| compound | space group | system | functional | remark | result | measured |
|---|---|---|---|---|---|---|
| Sr2SnS3 | C2/c, No. 15 | - | GLLB-SC | - | mean electron effective mass 0.41 electron masses | - |
| Cs2Au2SeS5 | C2, No. 5 | - | HSE06 hybrid DFT | - | density 4.502 g/cm³; mean distance to the nearest neighbour 2.450 Å; lattice constant a 6.430 Å; lattice constant b 14.15 Å; lattice constant c 7.680 Å; β of the conventional cell 108.3 ° | - |
| FeCo2Al | P4/mmm, No. 123 | same cell size and shape as FeCo2Sn | DFT (PBEsol) | - | net magnetic moment 1.26 μB per atom | unstrained FeCo2Al (L2_1, Fm-3m): saturation moment per atom 1.23 μB |
| RbKNaP | P6_3mc, No. 186 | - | DFT (PBEsol) | without LO-TO splitting | highest zone-center phonon frequency 176 cm⁻¹ | - |
| MoCu2 | I4/mmm | - | r2SCAN meta-GGA | - | density of states within about 0.2 eV of the Fermi level 0.619 states/eV per atom; mean Fermi velocity 5.419 10⁵ m/s; shear modulus (Hill average) 68.40 GPa; Young's modulus (Hill average) 184.1 GPa; elastic constant C11 295.6 GPa; elastic constant C12 142.6 GPa | - |
| PbZrO3 | Amm2, No. 38 | shear strain of +3% between the [100] and [010] directions | GW (G0W0@HSE06) | - | theoretical smallest direct gap 4.279 eV | - |
| ZnIn2SnSb4 | Amm2, No. 38 | - | PET-OMAD-S+D3(BJ) (machine-learned potential) | - | volume 31.4 Å³ per atom | - |
| PbGeP2 | I-42d, No. 122 | - | PET-MAD-S 1.6 (machine-learned potential) | - | elastic constant C11 111.0 GPa; elastic constant C12 56.04 GPa; elastic constant C13 37.64 GPa; elastic constant C33 42.41 GPa; elastic constant C44 18.01 GPa | - |
| epsilon-MoO3 | - | - | HSE06+BSE | - | binding energy of the lowest direct exciton 1.117 eV; energy of the lowest bright exciton 2.948 eV; onset of strong absorption (10 per μm) 3.355 eV; reflectance at 589 nm 18.18 %; refractive index at 589 nm 2.486 | MoO3 (Pnma): refractive index 2.3 |
| Y3C2 | R-3m, No. 166 | - | OFR2 | - | theoretical band gap 0.00 eV | - |
| Sr4Al5Sn | Amm2, No. 38 | - | r2SCAN meta-GGA | - | theoretical band gap 0.00 eV | - |
| CaZrSO6 | P312 | - | DD-r2SCANH | - | theoretical band gap 5.15 eV | - |
| CrCo2Ge | P4/mmm | - | WC | - | theoretical band gap 0.00 eV | - |
| CdHg2SSe2 | Imm2, No. 44 | - | Stillinger-Weber (force field) | without LO-TO splitting | highest zone-center phonon frequency 351 cm⁻¹ | - |
| TaPt7 | Fm-3m, No. 225 | - | DFT (PBEsol) | - | volume 15.2 Å³ per atom | - |
| LaZn2In | Fm-3m | - | HSE06 hybrid DFT | - | theoretical band gap 0.00 eV | - |
| AuSn4InSb4 | P2, No. 3 | -1.5% strain along the [001] axis, no transverse cell relaxation | HSE06 hybrid DFT | doubtful | density of states within about 0.2 eV of the Fermi level 0.419 states/eV per atom | - |
| Fe5PtPd3Ni | P4mm | - | DFT (PBEsol) | - | volume 12.8 Å³ per atom | - |
| MgSiAsP | Cc, No. 9 | P1 ordering, 67% unlike pairs | DFT (PBEsol) | - | volume 22.0 Å³ per atom | - |
| CoRu2Sb | Fm-3m, No. 225 | +2% biaxial strain parallel to (111) | SevenNet-l3i5 (machine-learned potential) | - | volume 15.1 Å³ per atom | - |
| Ru3Ni | Pmm2 | - | LAK | - | volume 13.4 Å³ per atom | - |
| PbSiO3 | Pmmn, No. 59 | same cell size and shape as PbCO3 | r2SCAN+rVV10 | - | hole mass (harmonic mean over directions) 1.078 m_e; median energy of the optical transitions 7.901 eV | - |
| Sr2CaI6 | C2/m, No. 12 | - | rev-vdW-DF2 | - | formation energy -2.00 eV per atom | - |
| Zr2SbP | P6_3/mmc, No. 194 | - | HSE06 hybrid DFT | - | density of states within about 0.2 eV of the Fermi level 0.205 states/eV per atom | - |
| CuO | P4_2/mmc, No. 131 | +1.5% biaxial strain parallel to (110) | DFT (PBEsol) | - | volume 10.8 Å³ per atom | unstrained CuO (C2/c): volume 9.85 Å³/atom (diffraction) |
| SrNbNO2 | Ima2, No. 46 | under 15 GPa | HSE06 hybrid DFT | - | theoretical smallest direct gap 2.314 eV | SrNbNO2 (perovskite, I4/mcm) at ambient pressure: band gap 1.8 eV (powder, UV-vis diffuse reflectance spectroscopy) |
| CuAgHgSnTe4 | I-4, No. 82 | +2.25% biaxial strain parallel to (001) | BEEF-vdW | - | energy relative to the unstrained cell 6.078 meV/atom; mean in-plane stress, positive in tension 1.279 GPa | - |
| Sc6MgZnN2 | R32, No. 155 | - | PET-OMat-S (machine-learned potential) | doubtful | shear modulus (Hill average) 65.93 GPa; Young's modulus (Hill average) 160.2 GPa; elastic constant C11 183.4 GPa; elastic constant C12 50.14 GPa; elastic constant C13 47.33 GPa; elastic constant C33 185.5 GPa | - |
| C3H20Cl2N2O5Pt | P-1, No. 2 | under 2 GPa | HSE06+D3(BJ) | - | theoretical band gap 3.77 eV | - |
| Rh2CoPb | I4/mmm, No. 139 | - | vdW-DF2 | - | net magnetic moment 0.55 μB per atom | - |
| SrCaTiO4 | Cmcm, No. 63 | - | r2SCAN meta-GGA | - | theoretical smallest direct gap 2.408 eV | - |
| Rb2Cd2PBi | P4mm | - | r2SCAN meta-GGA | doubtful: the gap is so narrow that the bands may be inverted | hole mass (harmonic mean over directions) 0.331 m_e | - |